Calculated properties

| Formula | Space group | System | Functional | Remark | Result | measured |
|---|---|---|---|---|---|---|
| monoclinic V2TiWO8 | C2/m, monoclinic | - | PBE | - | unit-cell parameter a 9.371 Å; unit-cell parameter b 5.864 Å; c 4.678 Å; mass density 5.964 g/cm³; average distance from each atom to its closest neighbor 1.957 Å; β (conventional cell) 90.87 degrees | - |
| H3OF | - | atomically thin sheet | PBE+D2 | - | electron affinity (EA) 1.79 eV | - |
| rhombohedral CrTiCSi | R3m, rhombohedral | - | PET-OMat-S (machine-learned potential) | - | bulk elastic modulus 161 GPa | - |
| WSSe | - | atomically thin sheet, -0.75% biaxial strain in its plane | PBEsol | - | E_strain 1.984 meV per atom; mean normal membrane stress (tension positive) -1.306 N/m | - |
| trigonal Ag9InSbBi | P3m1, trigonal | - | PET-OMAD-S (machine-learned potential) | - | stiffness matrix element C44 19.59 GPa | - |
| rock-salt LaS | Fm-3m | -1% biaxial strain in the (001) plane | PBEsol | - | average DOS within approximately ±0.2 eV of the Fermi level 0.572 states/eV per atom; average Fermi velocity 6.916 10⁵ m/s | - |
| trigonal PtHfCl6 | P312, trigonal | at 3 GPa | LDA | - | average DOS within approximately ±0.2 eV of the Fermi level 0.794 states/eV per atom | - |
| Cd4Zn4STe7 | Cm | - | Stillinger-Weber (force field) | - | volume per atom 29.8 Å^3/atom | - |
| tetragonal AlCoAg2 | P4/mmm, tetragonal | at 6 GPa | PBEsol | - | wavenumber of the lowest-lying optical phonon at the Brillouin zone centre (negative if imaginary) 103.9 1/cm | - |
| tetragonal SnS2 | I-42d, tetragonal | +2.4% biaxial strain in the (001) plane, other dimensions held | PBE | - | average distance from each atom to its closest neighbor 2.440 Å; shortest bond length from S to its first coordination sphere 2.440 Å; longest S–neighbour distance in the first coordination sphere 2.440 Å | - |
| monoclinic NiPt7Ge4Si4 | Pm, monoclinic | +0.5% biaxial strain in the (001) plane | AM05 | - | average DOS within approximately ±0.4 eV of the Fermi level 0.285 states/eV per atom | - |
| rhombohedral TaAsCl | R3m, rhombohedral | +1.2% shear strain between [1-100] and [0001] | rev-vdW-DF2 | - | computed VBM–CBM gap 0.00 eV | - |
| cubic AlRuCo2 | Fm-3m, cubic | on the lattice of Co2FeAl | PBE | - | average DOS within approximately ±0.2 eV of the Fermi level 0.730 states/eV per atom; average Fermi velocity 3.081 10⁵ m/s; electron spin polarization in an energy window around EF -19.22 %; maximum site-projected spin moment 1.452 μ_B | - |
| trigonal Al3P2As | P3m1, trigonal | +2.4% biaxial strain in the (0001) plane, other dimensions held | PBE | - | me* 0.34 mₑ | - |
| monoclinic Nb5TaC2N4 | C2/m, monoclinic | +0.8% biaxial strain in the (010) plane | PET-OMAD-S (machine-learned potential) | - | volume per atom 10.8 Å^3/atom | - |
| orthorhombic Ni4Co2FeMn | Pmm2, orthorhombic | - | MEAM (force field) | without LO-TO splitting | top zone-centre optical mode 295 1/cm | - |
| trigonal S | P3121, trigonal | +0.8% biaxial strain in the (11-20) plane | r2SCAN+D4 | - | volume per atom 25.5 Å^3/atom | unstrained S (Fddd): volume = 25.76 Å³/atom (298 K, diffraction) |
| WC-type NbN | P-6m2, hexagonal | +3% uniaxial strain along [1-100] | PET-MAD-S 1.6 (machine-learned potential) | without LO-TO splitting | top zone-centre optical mode 522 1/cm | - |
| wurtzite GaAs | P63mc, hexagonal | +2.4% biaxial strain in the (0001) plane | PBEsol0 | - | computed minimum direct band gap 1.366 eV | unstrained GaAs (sphalerite, F-43m): band gap = 1.42 eV (298 K) |
| orthorhombic TaLuO4 | Cmmm, orthorhombic | - | SevenNet-l3i5 (machine-learned potential) | - | Hill shear modulus 81.23 GPa; modulus of elasticity (Hill average) 212.6 GPa | - |
| trigonal AlW2Ti2C3 | P3m1, trigonal | +1.5% biaxial strain in the (0001) plane | SCAN | - | average DOS within approximately ±0.4 eV of the Fermi level 0.281 states/eV per atom | - |
| orthorhombic Cr2GeO4F2 | Pnma, orthorhombic | on the lattice of V2GeO4F2 | HSEsol | - | computed VBM–CBM gap 4.12 eV | - |
| orthorhombic VCsTeO6 | Imma, orthorhombic | - | PBE+U | - | heat of formation -1.98 eV per atom | - |
| Sn4Se5S3 | Cm | -1% biaxial strain in the (010) plane | PBEsol | doubtful: the gap is so narrow that the bands may be inverted | hole effective mass (harmonic mean over directions) 0.616 mₑ | - |
| K4ZnAsP | R3m | +1.5% uniaxial strain along [11-20] | r2SCAN | - | me* 0.28 mₑ | - |
| trigonal MoTi2N3 | P-3m1, trigonal | at 4.5 GPa | LDA | - | average DOS within approximately ±0.2 eV of the Fermi level 0.499 states/eV per atom | - |
| zincblende ZnS | - | -1% biaxial strain in the (001) plane | PBE | - | volume per atom 20.0 Å^3/atom | unstrained ZnS (F-43m): volume = 19.09 Å³/atom (diffraction) |
| tetragonal TiAl2SrO6 | P4/mmm, tetragonal | - | SevenNet-l3i5 (machine-learned potential) | - | volume per atom 10.0 Å^3/atom | - |
| cubic GaAl3P4 | P-43m, cubic | -1.6% biaxial strain in the (111) plane | PBE | - | unit-cell parameter a 5.462 Å; mass density 2.800 g/cm³; average distance from each atom to its closest neighbor 2.359 Å; shortest bond length from P to its first coordination sphere 2.358 Å; longest P–neighbour distance in the first coordination sphere 2.387 Å; (111) out-of-plane strain 0.819 % | - |
| YScAlN3 | Imm2 | - | PBEsol | doubtful | me* 0.28 mₑ | - |
| orthorhombic Ti2SiO | Cmmm, orthorhombic | - | MACE-MPA-0 (machine-learned potential) | doubtful: it relaxed to a cell whose proportions differ from the given one's by over 8% | heat of formation -1.17 eV per atom | - |
| wurtzite InSb | P63mc, hexagonal | - | PET-OMat-S (machine-learned potential) | - | volume per atom 36.5 Å^3/atom | InSb (F-43m): volume = 33.98 Å³/atom (diffraction) |